AuSb₆ (R3̄, rhombohedral); r²SCAN; density: 8.09 g/cm³; energy above competing phases: 53 meV/atom; cohesive energy: 2.64 eV/atom; states at Fermi level: 0.48 per eV per atom
Bi₂MgO₃(TeO₃) (R3, rhombohedral); r²SCAN; net moment: 0.00 μB per atom
LiCa₂SiN₃ (C2/c, monoclinic); DD-r2SCANH; excess of the least direct gap over the band gap by DD-r2SCANH: 0.04 eV
bismuth monobromide (Pnma, orthorhombic); r2SCAN+rVV10; energy above competing phases: 83 meV/atom
ThSn₂ (Cmcm, orthorhombic); r²SCAN; density: 9.08 g/cm³; energy above competing phases: -52 meV/atom; cohesive energy: 4.70 eV/atom; states at Fermi level: 0.33 per eV per atom
Na₄Ti₄SnO₁₂ (P3, trigonal), start: r²SCAN; GW (G0W0 from r2SCAN); computed band gap: 4.80 eV
Pt₃Si₅P (Imm2, orthorhombic); r²SCAN; net moment: 0.00 μB per atom
CuCrF₆ (R3̄, rhombohedral), element: Cu; r2SCAN+U+V; mean U by linear response in r2SCAN: 5.95 eV; mean V to the ligands by linear response in r2SCAN: 0.91 eV
CaMgPt₂ (P4/mmm, tetragonal); r²SCAN; density: 10.55 g/cm³; cohesive energy: 4.64 eV/atom; states at Fermi level: 0.32 per eV per atom
copper(I) sulfide (P42₁2, tetragonal); r2SCAN+D4; density: 5.39 g/cm³; energy above competing phases: 49 meV/atom; states at Fermi level: 0.03 per eV per atom [experimental value: Cu2S (α, orthorhombic): density 5.8 g/cm³]
Sr₂HfTiN₄ (P4mm, tetragonal); r²SCAN; energy of formation: -1.61 eV per atom
phosphorus oxynitride (P222₁, orthorhombic); r²SCAN; energy of formation: -1.27 eV per atom [experimental value: PON (alloy, I-42d): formation enthalpy -371.7 kJ/mol (298 K, high-temperature solution calorimetry in sodium molybdate melt)]
Y₅As₂O₁₀(N₃) (C2/m, monoclinic); r2SCAN+rVV10; energy of formation: -2.73 eV per atom
monoclinic NiP2 (C2/c); HSE06; computed band gap: 1.21 eV [experimental value: optical gap 0.73 eV (300 K, direct)]
AgHg₂GaTe₄ (Pmn2₁, orthorhombic); HSE06+D3; computed least direct gap: 0.79 eV; density: 7.24 g/cm³; energy above competing phases: 6 meV/atom
rhombohedral perovskite potassium niobate; r²SCAN; energy of formation: -2.78 eV per atom [experimental value: KNbO3 (orthorhombic perovskite, Amm2): formation enthalpy -1336 kJ/mol (powder, 298 K, oxide melt solution calorimetry with thermochemical cycle)]
Pd₂PtH₂ (I4/mmm, tetragonal); r²SCAN; volume: 10.3 Å³ per atom
LuOCl (R-3m); r2SCAN+rVV10; volume: 18.1 Å³ per atom
bismuth selenide (Immm, orthorhombic); derived from perturbation theory for the dielectric response (r2SCAN); largest principal refractive index: 5.61; mean Born charge of Bi: 7.18 e
CaAlB₄ (Cmmm, orthorhombic); r²SCAN; net moment: 0.00 μB per atom
CsIn₂SnGe₃Te₂ (Amm2, orthorhombic); PBEsol; energy of formation: -0.23 eV per atom
cobalt monosilicide (P6̄2m, hexagonal); r²SCAN; volume: 12.3 Å³ per atom
defect chalcopyrite mercury gallium selenide; r²SCAN; volume: 26.1 Å³ per atom
C15 MgZn₂; PBEsol; volume: 15.9 Å³ per atom [experimental value: MgZn2 (P63/mmc): volume 16.23 Å³/atom (diffraction)]
CaZn2 (P6/mmm); r²SCAN; volume: 21.5 Å³ per atom
Li2PdZn (F-43m), wavelength: 633, thickness: 10; PBE, for the best-conducting or the mean polarisation; energy of the lowest plasmon for the best-conducting or the mean polarisation: 6.77 eV
K₄Cl (P3̄m1, trigonal); PBE; density: 1.11 g/cm³; energy above competing phases: 43 meV/atom; cohesive energy: 1.74 eV/atom; states at Fermi level: 0.51 per eV per atom
Th2Sb2AsSe (P4mm); PBEsol; volume: 25.7 Å³ per atom
YThScGa₆ (P6̄m2, hexagonal); r²SCAN; energy of formation: -0.67 eV per atom
CuZnRhO₃ (P3m1, trigonal), temperature: 300; Boltzmann equation in PET-MAD, on a structure that the potential relaxed and DFT didn't; share of the lattice thermal conductivity that is tunnelling between modes at 300 K by the Boltzmann equation in a learned potential: 0.0 %; share of the heat-carrying phonons' scattering that is by four-phonon collisions at 300 K by the Boltzmann equation in a learned potential: 13 %; free path beyond which half of the heat is carried at 300 K by the Boltzmann equation in a learned potential: 66.2 nm
germanium difluoride (P2₁2₁2₁, orthorhombic); HSE06; computed band gap: 5.30 eV
LiReIr₄Zn₂ (P6̄m2, hexagonal); phonons alone in PBEsol, at 300 K; mean free path of electrons at 300 K: 7.0 nm